First-principles data

Task: estimate the HSE06 hybrid DFT result for a neutral vacant Zn site in ZnTlCl₃ (#12) (supercell size: 30 atoms).
Answer: computed largest gap near EF 3.455 eV, computed energy of the lowest unoccupied state relative to the highest occupied state 0.979 eV, total magnetic moment per cell 2 μB and highest spin moment of any atom 0.332 μB

Q: What does r2SCAN meta-GGA give for a neutral vacant Cu site in CuKTe (#194) (supercell size: 24 atoms) (remark: doubtful)?
A: The computed largest gap near EF is 1.055 eV.

Q: What does TASK give for 2H-MoTe₂ (#194)?
A: The computed largest gap near EF is 1.088 eV and the computed energy of the lowest unoccupied state relative to the highest occupied state is 1.088 eV.
In the lab, MoTe2 (P63/mmc) shows a band gap of 1.0 eV (2H, bulk, indirect).

Task: estimate the HISS result for 1T-SnSe₂.
Answer: computed largest gap near EF 1.589 eV and computed energy of the lowest unoccupied state relative to the highest occupied state 1.589 eV
In experiments on SnSe2 (P-3m1), the band gap is 1.2 eV (300 K, optical absorption).

Task: estimate the vdW-DF-cx result for AgScSe₂ (#160).
Answer: computed largest gap near EF 0.790 eV and computed energy of the lowest unoccupied state relative to the highest occupied state 0.790 eV

Q: What does DFT (PBEsol) give for Ra incorporated on the K sublattice in K₂Te₃ (#62) (1 of 16 replaced)?
A: The computed largest gap near EF is 0.467 eV and the computed energy of the lowest unoccupied state relative to the highest occupied state is 0.000 eV.

Task: estimate the PBEsol+D3(BJ) result for a sheet of AsP.
Answer: computed largest gap near EF 1.690 eV and computed energy of the lowest unoccupied state relative to the highest occupied state 1.690 eV

Task: estimate the MGGAC result for a neutral Ga-on-Al antisite in InGaAl2O6 (R-3) (40-atom cell).
Answer: computed largest gap near EF 4.263 eV and computed energy of the lowest unoccupied state relative to the highest occupied state 4.263 eV

Task: estimate the r2SCAN+D3(BJ) result for a neutral vacant S site (site 2 of 3) in SnHf₂S₃Se₃ (#156) (supercell size: 63 atoms).
Answer: computed largest gap near EF 0.598 eV and computed energy of the lowest unoccupied state relative to the highest occupied state 0.598 eV

Q: What does EV93 give for a sheet of Pt2SSe3?
A: The computed largest gap near EF is 1.504 eV and the computed energy of the lowest unoccupied state relative to the highest occupied state is 1.504 eV.

Q: What does DD-r2SCANH give for alpha-B (R-3m)?
A: The computed largest gap near EF is 2.132 eV and the computed energy of the lowest unoccupied state relative to the highest occupied state is 2.132 eV.
Measurements on B (β-rhombohedral, R-3m) find a band gap of 1.5 eV (approximate).

Task: estimate the r2SCAN+D3(BJ) result for Se incorporated on the Zn sublattice (6-fold site) in ordered inverse spinel TiZn₂O₄ (1 of 8 replaced).
Answer: computed largest gap near EF 1.367 eV and computed energy of the lowest unoccupied state relative to the highest occupied state 0.804 eV
In experiments on undoped TiZn2O4 (cubic inverse spinel, Fd-3m), the optical gap is 3.44 eV (direct Tauc plot, phase assigned within multiphase powder, diffuse reflectance Tauc plot).

Q: What does SCAN+rVV10 give for CuPtPS₂ (#36)?
A: The computed largest gap near EF is 0.210 eV and the computed energy of the lowest unoccupied state relative to the highest occupied state is 0.210 eV.

Task: estimate the DFT-LDA result for Pb incorporated on the Al sublattice (site 1 of 2) in Al₃Ga₂N₅ (#119) (1 of 15 replaced).
Answer: computed largest gap near EF 1.973 eV and computed energy of the lowest unoccupied state relative to the highest occupied state 0.000 eV
In experiments on Al3Ga2N5 (alloy, P63mc), the band gap is 5.0 eV (film, 10 K, band-edge photoluminescence peak).

Task: estimate the DFT-LDA result for neutral interstitial La in LaSAt (#166) (supercell size: 24 atoms).
Answer: computed largest gap near EF 2.050 eV and computed energy of the lowest unoccupied state relative to the highest occupied state 0.000 eV

Q: What does HSE12 give for a neutral Te vacancy in ZrTeSe4 (C2/m) (36-atom cell) (remark: doubtful: the cell, or its vacuum, may be too small for this result)?
A: The computed largest gap near EF is 1.242 eV and the computed energy of the lowest unoccupied state relative to the highest occupied state is 1.242 eV.

Q: What does HSE06 hybrid DFT give for neutral Na on the Tl site in TlLiNa₂Cl₆ (#146) (supercell size: 40 atoms)?
A: The computed largest gap near EF is 3.461 eV, the computed energy of the lowest unoccupied state relative to the highest occupied state is 1.905 eV, the total magnetic moment per cell is 2 μB and the highest spin moment of any atom is 0.465 μB.

Q: What does DFT (PBEsol) give for P incorporated on the O sublattice (site 1 of 9) in US₂O₉ (#2) (1 of 18 replaced)?
A: The computed largest gap near EF is 1.099 eV and the computed energy of the lowest unoccupied state relative to the highest occupied state is 0.843 eV.

Q: What does r2SCANh give for As incorporated on the Te sublattice (site 1 of 3) in MgTe (#160) (1 of 21 replaced)?
A: The computed largest gap near EF is 2.369 eV, the computed energy of the lowest unoccupied state relative to the highest occupied state is 0.940 eV, the total magnetic moment per cell is 1 μB and the highest spin moment of any atom is 0.309 μB.
In experiments on undoped MgTe (F-43m), the band gap is 3.6 eV.

Task: estimate the DSH result for a neutral C interstitial in Ta₂O₅ (#65) (supercell size: 28 atoms).
Answer: computed largest gap near EF 3.619 eV and computed energy of the lowest unoccupied state relative to the highest occupied state 3.619 eV
When undoped Ta2O5 (phase not stated) is measured, the band gap is 3.9 eV.

Q: What does HSE06 hybrid DFT give for neutral Sn on the Ge site (site 1 of 4) in SnGe₇ (#115) (supercell size: 32 atoms)?
A: The computed largest gap near EF is 0.381 eV and the computed energy of the lowest unoccupied state relative to the highest occupied state is 0.381 eV.
Measurements on SnGe7 (alloy, Fd-3m) find a band gap of 0.49 eV (film, 4 K, photoluminescence peak).

Q: What does HSE06 hybrid DFT give for O substituting for S (2-fold site) in PdGeS2Se (C2/m) (1 in 12)?
A: The computed largest gap near EF is 2.084 eV and the computed energy of the lowest unoccupied state relative to the highest occupied state is 2.084 eV.

Q: What does DFT-LDA give for CoRb₃H₆ (#225)?
A: The computed largest gap near EF is 1.785 eV and the computed energy of the lowest unoccupied state relative to the highest occupied state is 1.785 eV.

Task: estimate the r2SCAN meta-GGA result for Se incorporated on the Sn sublattice in α-SnS (#62) (1 of 16 replaced) (remark: doubtful: this method may have relaxed the cell to another structure than the given one).
Answer: computed largest gap near EF 1.042 eV and computed energy of the lowest unoccupied state relative to the highest occupied state 1.042 eV
Measurements on undoped SnS (orthorhombic, Pnma) find a band gap of 1.08 eV (single crystal, 300 K, indirect, optical absorption).